Pt₄Ge [I4/mmm] / DFT-r2SCAN / magnetic moment 0.09 μ_B/atom
ScGa₂CrSe₆ [Cm] / r2SCAN+rVV10 / mass density 4.98 g/cm^3 / energy above the convex hull of competing phases 56 meV atom⁻¹ / cohesive energy per atom 4.03 eV/atom
GdCoGe [P4/nmm] / DFT-r2SCAN / formation energy per atom -0.60 eV/atom
cobalt diphosphide (CoP₂) [P2₁2₁2] / DFT-r2SCAN / computed band gap Eg 0.05 eV [expt.: CoP2 (P21/c): band gap 0.34 eV (powder, temperature dependence of resistivity)]
ThZr2Se3S3 [P31m] / r2SCAN+rVV10 / magnetic moment 0.00 μ_B/atom
(001)-oriented YCuAu₂ surface [Pmmn] / r2SCAN+rVV10 / surface energy γ 1.26 J m⁻²
Sc₂NbO₅ [P2₁], ISPIN = 1 / DFT-r2SCAN / formation energy per atom -3.40 eV/atom
Mn₃P [I4/mmm] / DFT-r2SCAN / G 59 GPa / E-modulus 148 GPa
half-Heusler LiMgSb [F-43m] / G0W0 with spin-orbit coupling / computed band gap Eg 1.91 eV
InSn₃Sb [Cm] / r2SCAN+rVV10 / formation energy per atom 0.03 eV/atom
MnRhGa [P3m1] / DFT-r2SCAN / compression modulus 158 GPa
Fe₃Ga₅O₁₂ [P3̄m1] / DFT-HSE06 / computed Eg (direct) 3.22 eV
Y₂MgSe₄ [C2/m] / r2SCAN+rVV10 / computed band gap Eg 1.99 eV
hafnyl nitrate (HfO(NO₃)₂) [P2₁] / r2SCAN+rVV10 / average volume per atom 11.9 Å³/atom
(103)-oriented MnCoGa₂ surface [P4/mmm] / DFT-r2SCAN / work function Φ 4.41 eV
half-Heusler YPdSb / DFT-r2SCAN / ΔE (ZrBeSi-type phase − this phase) 112 meV atom⁻¹